Simulation summary

At the DFT (PBEsol) level, Ti3BaO6 (P4/mmm, tetragonal) shows a cell volume per atom of 11.7 Å³/atom.
According to DFT (PBEsol), LaIn3Si2 (P6/mmm) has a calculated density of 6.366 g/cm^3, an avg. NN distance rNN of 2.958 Å, an a-axis length of 5.960 Å, a c-axis lattice parameter of 4.574 Å and an average distance from the In site to its 8 nearest neighbors of 2.921 Å.
According to MACE-MPA-0 (machine-learned potential), CoCuMn2Ge2 (P-6m2, hexagonal) has a formation energy of -0.13 eV atom⁻¹.
According to DFT (PBEsol), Ag2TaNbO6 (C2) has a formation energy of -1.97 eV atom⁻¹.
At the DFT (PBEsol) level, GaIn2Cu3O6 (C2/m, monoclinic) (in the unit cell of Cu3In2AlO6) shows an avg. NN distance rNN of 1.884 Å and an average distance from the Ga site to its 6 nearest neighbors of 2.007 Å.
At the DFT (PBE) level, Hg3Bi2 (Pn-3m) shows a calculated density of 9.400 g/cm^3, an avg. NN distance rNN of 3.081 Å, an a-axis length of 7.116 Å and an average distance from the Bi site to its 6 nearest neighbors of 3.081 Å.
At the SevenNet-l3i5 (machine-learned potential) level, olivine Mg2SiO4 shows a formation energy of -2.81 eV atom⁻¹. Experiment gives it a formation enthalpy of -2176.9 kJ/mol (single crystal, 298.15 K, HF solution calorimetry).
At the PBE+D3(BJ) level, Al2In3Sb5 (C2, monoclinic) (in the unit cell of Ga3Al2Sb5) shows a directionally averaged hole effective mass (harmonic mean) of 0.139 m₀.
At the HSE06@PBE level, Sr6N2BiAs (Fm-3m, cubic) shows a calculated minimum vertical band gap of 1.309 eV.
At the SCAN level, Ti5ZrN6 (C2/m, monoclinic) shows a mean density of states in a window of roughly ±0.4 eV centred on EF of 0.410 states/eV per atom.
At the revPBE+D3(BJ) level, AuCdSb (F-43m) (+2.4% uniaxial strain along [001]) shows a mean density of states in a window of roughly ±0.2 eV centred on EF of 0.305 states/eV per atom and an avg. Fermi velocity vF of 8.900 10⁵ m/s.
According to DFT (LDA), SnCdAu3 (P3m1, trigonal) has a K0 of 128 GPa.
According to SevenNet-0+D3(BJ) (machine-learned potential), HgCdSTe (P3m1, trigonal) has an elastic tensor component C44 of 4.30 GPa, a VRH Poisson's ratio of 0.444, a speed of sound (longitudinal, polycrystalline) of 2.779 km/s, an aggregate shear-wave velocity VS of 0.881 km/s and a θD^el of 95.84 K.
According to MACE-MPA-0 (machine-learned potential), IrCa2O4 (Cmce, orthorhombic) has a cell volume per atom of 12.9 Å³/atom. Experimentally, IrCa2O4 (P-62m) has a volume of 11.70 Å³/atom (diffraction).
According to SevenNet-l3i5 (machine-learned potential), wurtzite CdTe (P6_3mc, hexagonal) has a cell volume per atom of 36.4 Å³/atom. In the lab, CdTe (F-43m) shows a volume of 34.01 Å³/atom (diffraction).
At the DFT (PBE) level, AsAlO3 (R3m, rhombohedral) (remark: without LO-TO splitting) shows a highest Γ-point phonon frequency of 741 1/cm.
At the DFT (LDA) level, Sc2YN3 (Immm, orthorhombic) (under 2 GPa pressure) shows a calculated band-gap energy of 0.00 eV.
According to PBE+D3(BJ), HgSO4 (F-43m, cubic) (remark: doubtful) has a directionally averaged hole effective mass (harmonic mean) of 6.860 m₀.
At the rigid-ion Morse (force field) level, Ti2SrBaO6 (Fm-3m, cubic) (under 7.5 GPa pressure) shows a cell volume per atom of 12.0 Å³/atom.
At the DFT (PBEsol) level, TlSr (Pm-3m, cubic) ((001) biaxial strain, ε = -1.2%) shows a frequency of the lowest Γ-point optical mode (negative values denote imaginary frequencies) of 93.87 1/cm.
At the DFT (r2SCAN) level, Mo3W (P2/m, monoclinic) (uniaxial [001] strain of +2.4%) shows a mean density of states in a window of roughly ±0.2 eV centred on EF of 0.512 states/eV per atom, an avg. Fermi velocity vF of 7.597 10⁵ m/s and a uniaxial stress (+ tensile, − compressive) of 7.880 GPa.
At the DFT (r2SCAN) level, SiSn (P6_3/mmc, hexagonal) shows a mean density of states in a window of roughly ±0.2 eV centred on EF of 0.500 states/eV per atom and an avg. Fermi velocity vF of 10.96 10⁵ m/s.
At the DFT (PBEsol) level, MgNaP (P6_3mc, hexagonal) ((0001) biaxial strain, ε = +1.5%) shows an elastic strain energy of 4.292 meV atom⁻¹ and an average of the two in-plane principal stresses (tension taken as positive) of 1.727 GPa.
At the DFT (PBEsol) level, TiZrHfN3 (Imm2, orthorhombic) (uniaxial [100] strain of -0.8%) shows a calculated band-gap energy of 0.00 eV.
At the PET-OMAD-S (machine-learned potential) level, a freestanding sheet of GeSe2 shows an average in-plane Young's modulus of the sheet of 64.14 N/m.
At the DFT (PBE) level, rutile VO2 (P4_2/mnm, tetragonal) ((001) biaxial strain, ε = -0.5%) (remark: doubtful) shows a mean density of states in a window of roughly ±0.2 eV centred on EF of 0.897 states/eV per atom.
At the SevenNet-0 (machine-learned potential) level, Al2Co (Cmmm, orthorhombic) (remark: doubtful: it relaxed to a cell whose proportions differ from the given one's by over 8%) shows a K0 of 145 GPa.
According to DFT (PBEsol), Mo4Se7S (Cm, monoclinic) (remark: doubtful) has an effective mass of electrons of 0.51 m₀.
According to rev-vdW-DF2, W3NbSe5Te3 (Cm, monoclinic) ((100) biaxial strain, ε = +1%) has a cell volume per atom of 23.7 Å³/atom.
At the DFT (PBE) level, CdS (P6_3mc, hexagonal) ((10-10) biaxial strain, ε = +1%) shows an effective mass of electrons of 0.12 m₀. Measurements on unstrained CdS (wurtzite, P63mc) find an electron mass of 0.21 m_e (300 K).
At the DFT (PBEsol) level, SrTiO3 (P4mm) shows an a-axis length of 3.890 Å, a c-axis lattice parameter of 3.903 Å, a calculated density of 5.159 g/cm^3 and an avg. NN distance rNN of 2.076 Å. Experimentally, SrTiO3 (Pm-3m) has a density of 5.1 g/cm³ (synthetic, specific gravity).
At the vdW-DF-cx level, B2 OsTi (Pm-3m, cubic) shows a calculated band-gap energy of 0.00 eV. In the lab, OsTi (Pm-3m) shows a band gap of 0 eV (B2, a metal, no gap).